DFT results

[DFT (PBEsol)] CuAl (11-20) surface (space group P-6m2, No. 187), 9.7 Å thick layer: surface energy = 1.30 J/m²
[DFT (PBEsol)] Sr, (10-10) film, about 11 Å thick, with Pb for the outermost Sr: mean distance to the nearest neighbour = 3.562 Å, height between the outermost atoms = 6.307 Å, distance from a replaced site to the nearest atom of the rest of the film = 3.321 Å
[DFT (PBEsol)] NbTiO4 (100) surface (space group Cmmm, No. 65), 9.9 Å thick layer: surface energy = 0.95 J/m²
[HSE06 hybrid DFT] ordered Sc0.5In0.5N (space group R-3m, No. 166): calculated smallest direct gap = 3.788 eV
[DFT-LDA] Al3CuNiPt (space group R3m, No. 160), Pb_Pt center, 25% Pb doping: density of states within about 0.4 eV of the Fermi level = 0.474 states/eV per atom
[PBE+D3] rhombohedral lanthanum oxide fluoride, Cu_i^0 center, 24-atom cell, μi = μi(pure element) (remark: doubtful: it includes the strain energy of another functional's geometry): defect formation energy = 4.51 eV
[HSE06@PBE] SnHfS4 (110) surface (space group Imma, No. 74), 10.3 Å thick layer: electron affinity = 4.86 eV
[rev-vdW-DF2] CrMoS2Se2 (space group P3m1, No. 156): lattice constant a = 3.183 Å, lattice constant c = 12.63 Å
[DFT (PBEsol)] Co2YGe2 (space group I4/mmm, No. 139), Si_Ge center, 1 out of 10: lattice constant a = 3.895 Å, lattice constant c = 9.983 Å, mean distance from the doped site to its 5 nearest neighbours = 2.294 Å, change in volume per atom = -0.688 %
[r2SCAN+rVV10] ordered W0.5Mo0.5SSe (space group Pm, No. 6), atomically thin sheet, 2 ML: calculated band gap = 0.89 eV [measured: W0.5Mo0.5SSe (alloy, P63/mmc): optical gap = 1.74 eV (nanostructure, UV-Vis absorbance)]
[DFT (PBE)] ordered BeZn2TeS0.5Se1.5 (space group Cm, No. 8) (remark: doubtful: it includes the strain energy of another functional's geometry): energy of mixing from Be2Zn4S3Se3 and Be2Zn4Te3Se3 in the P1 structure = 43.15 meV/atom
[DFT (PBEsol)] zinc gallium sulfide, film with its surfaces parallel to the (101) planes, ~9 Å thick, indexed on the ordered crystal's axes: lattice constant a = 5.183 Å, lattice constant b = 11.86 Å